First-principles data

With rev-vdW-DF2, we obtain for barium zirconium tin oxide (Ba₂ZrSnO₆) in Fm-3m ([001], [110] shear strain component = +1.2%) a calculated VBM–CBM gap of 4.11 eV. As measured, unstrained BaZr0.5Sn0.5O3 (alloy, Pm-3m) has a band gap of 4.2 eV (UV-vis diffuse reflectance at room temperature).

With r2SCAN meta-GGA, we obtain for Sc₂Pd₃Al₃ intermetallic in P-4m2 (+2.25% biaxial strain parallel to (001)) a D(E) averaged from about 0.2 eV below to about 0.2 eV above EF of 0.742 states/eV per atom, a strain-induced change in total energy of 7.254 meV per atom and a mean in-plane stress σ∥ (positive = tensile) of 2.671 GPa.

Calculations on tin sulfide (SnS₂) in Fd-3m (+1% strain applied along the [110] axis) with r2SCAN meta-GGA yield an ε(0) of 12.6. Experimentally, unstrained SnS2 (P-3m1) has a static permittivity of 6.2 (along c).

Calculations on Pb2 S1 Se1 in P4/mmm with DFT-LDA yield a cell volume per atom of 26.2 Å³/atom.

With MEAM (force field), we obtain for CoCu intermetallic in P6₃/mmc (-0.8% strain applied along the [1-100] axis) a strain-induced change in total energy of 0.464 meV per atom and a uniaxial stress (tension positive) of -1.576 GPa.

With DFT (PBE), we obtain for indium aluminum selenide (InAlSe₃) in R3c a formation energy of -0.60 eV atom⁻¹.

With DFT (PBE), we obtain for In2 O2 Te1 in I4/mmm a D(E) averaged from about 0.2 eV below to about 0.2 eV above EF of 0.199 states/eV per atom.

Calculations on Ge1 In2 O6 Sn1 in R3 with SevenNet-l3i5 (machine-learned potential) yield a second-order elastic constant C44 of 40.85 GPa, a VRH Poisson's ratio of 0.344, a polycrystalline longitudinal elastic wave velocity vl of 5.310 km s⁻¹, a polycrystalline shear wave velocity of 2.591 km s⁻¹ and an elastic-constant Debye temperature TD of 366.2 K.

With DFT (PBE), we obtain for tungsten molybdenum silicide (W₂MoSi₆) in C222 (+0.5% strain applied along the [001] axis) a cell volume per atom of 13.6 Å³/atom.

With PBE+D3, we obtain for Ge2N2O in Cmc21 an electron effective mass of 0.31 m0.

Calculations on Ge3 Si7 in Imm2 ((001) in-plane biaxial strain of +3%, no out-of-plane cell relaxation) with HSE06@PBE yield a calculated direct band gap of 1.305 eV.

Calculations on S7 Se1 Sn4 in R3m with MACE-MPA-0 (machine-learned potential) yield a Hill shear modulus of 25.12 GPa, a VRH Young's modulus of 61.92 GPa, a second-order elastic constant C11 of 75.24 GPa, a second-order elastic constant C12 of 20.72 GPa, a second-order elastic constant C13 of 17.87 GPa and a second-order elastic constant C33 of 83.69 GPa.